First-principles data

AlB2-type zirconium diboride (space group #191), -2% uniaxial deformation along [0001] by GGA-PBEsol -> DOS within ~0.2 eV of EF 0.114 states/eV per atom, strain energy per atom 5.198 meV/atom, axial stress under uniaxial loading (tensile positive) -8.219 GPa
intermetallic SrIrIn₂ (space group #63) by r²SCAN -> heat of formation -0.53 eV/atom
YScTi2V2Ir4 (space group C222), -4.5% biaxial strain in the (001) plane by MVS -> calculated energy band gap 0.00 eV
chromium dinitride (CrN₂) (space group #187) by ωB97X -> atomic volume 7.6 Å^3/atom
Y3Fe2B2N3 (space group I4/mmm), spins ferromagnetic by HSE06 -> largest atomic spin magnetic moment 2.080 μB
ordered Ba₀.₅Sr₀.₅RhO₃ (space group #156) by SevenNet-l3i5 (machine-learned potential) -> elastic modulus C44 2.34 GPa, Poisson's ratio (Voigt–Reuss–Hill average) 0.397
intermetallic Mn₅CoNi (space group #160) by GGA-PBEsol -> atomic volume 10.3 Å^3/atom
InO₈P₂Ta (space group #12) by HSE06 -> calculated energy band gap 3.82 eV
calcium tin bismuth oxide (CaSnBi₂O₈) (space group #71) by r²SCAN -> E − E(Cmmm ordering) 53.56 meV/atom
La4YZr3Bi2Sb2 (space group C2) by PET-OMat-S (machine-learned potential) -> modulus of rigidity (Hill average) 28.75 GPa, modulus of elasticity (Hill average) 74.85 GPa, Poisson's ratio (Voigt–Reuss–Hill average) 0.302, longitudinal wave velocity of the polycrystalline aggregate 3.701 km/s, polycrystalline transverse sound velocity 1.972 km/s, elastic Debye temperature θD 212.1 K
uranium rhodium silicide (URh₂Si₂) (space group #139), (110) biaxial strain, ε = +1.2% by optB86b-vdW -> DOS within ~0.4 eV of EF 1.419 states/eV per atom, largest atomic spin magnetic moment 1.751 μB; vs lab value: URh2Si2 (I4/mmm): ordered moment 1.96 μB (for U, at 4.2 K, by neutron diffraction, on a polycrystal)
indium gallium nitride (In₅Ga₂N₇) (space group #160) by GGA-PBEsol -> elastic modulus C44 49.80 GPa, Poisson's ratio (Voigt–Reuss–Hill average) 0.321, estimated Vickers hardness (empirical correlation) 8.897 GPa, longitudinal wave velocity of the polycrystalline aggregate 5.761 km/s, polycrystalline transverse sound velocity 2.960 km/s, elastic Debye temperature θD 406.5 K
Ge6STe5 (space group C2/m) by HSE06 -> calculated energy band gap 0.40 eV
cadmium zinc selenide (Cd₂Zn₅Se₇) (space group #160) by optB88-vdW (remark: doubtful: it includes the strain energy of another functional's geometry) -> heat of formation -0.65 eV/atom
Au₂BeGeO₄ (space group #82) by r²SCAN -> crystal density 9.330 g/cm3, mean nearest-neighbor separation 1.851 Å, a 4.944 Å, lattice parameter c 7.857 Å, average distance from the Au site to its 4 nearest neighbors 2.428 Å
Na2O (space group Fd-3m), +2% biaxial strain in the (111) plane by TASK -> calculated energy band gap 2.86 eV